SevenNet-0 (machine-learned potential) gives TiAgF6 (space group P-1, #2) (remark: doubtful: it relaxed to a cell whose proportions differ from the given one's by over 8%) an average volume per atom of 16 Å³/atom. Experiment gives TiAgF6 (P-1) a volume of 14.10 Å³/atom (diffraction). DFT (r2SCAN) gives Mg2HfAu2Ga2 (space group R-3m, #166) an average volume per atom of 19 Å³/atom. DFT-PBEsol predicts that Ta4Nb7 (space group P-1, #2) has an average volume per atom of 18 Å³/atom. SCAN gives Mg2HgCdTe4 (space group P3m1, #156) an average volume per atom of 34 Å³/atom. optPBE-vdW predicts that In2Ga5As5Sb2 (space group R3m, #160) (at 4 GPa) has an average volume per atom of 26 Å³/atom. PET-OMat-S+D3(BJ) (machine-learned potential) predicts that C7H5NO5 (space group P-1) (-0.75% biaxial strain in the (001) plane) has an average volume per atom of 10 Å³/atom. Experimentally, unstrained C7H5NO5 (P-1) has a volume of 10.21 Å³/atom (298 K, diffraction). PET-OMat-S (machine-learned potential) gives CuAsSe (space group Pbcn, #60) an average volume per atom of 22 Å³/atom. Experimentally, it has a volume of 21.29 Å³/atom (diffraction). DFT (r2SCAN) gives KLiZnO2 (space group C2/m) an average volume per atom of 13 Å³/atom. MACE-MPA-0 (machine-learned potential) gives Ba2LuBiO6 (space group P4/mmm) (P4/mmm order with 67% unlike pairs) an average volume per atom of 16 Å³/atom. DFT-PBEsol predicts that KRbNaHoF6 (space group F-43m, #216) has an average volume per atom of 17 Å³/atom. DFT (r2SCAN) predicts that Li3MoO3H3 (space group R3, #146) has an average volume per atom of 10 Å³/atom. DFT (r2SCAN) gives stannite CZGeS (+1% [001] uniaxial strain) an average volume per atom of 19 Å³/atom. DFT (r2SCAN) predicts that Ti3Nb2VGeSi2 (space group Amm2) has an average volume per atom of 16 Å³/atom. DFT (r2SCAN) gives VNi (space group Amm2, #38) an average volume per atom of 12 Å³/atom. hybrid DFT (HSE06) gives Cs2GeCl5Br (space group I4mm, #107) an average volume per atom of 33 Å³/atom. DFT (r2SCAN) gives LiBaTeF (space group P4/nmm, #129) an average volume per atom of 25 Å³/atom.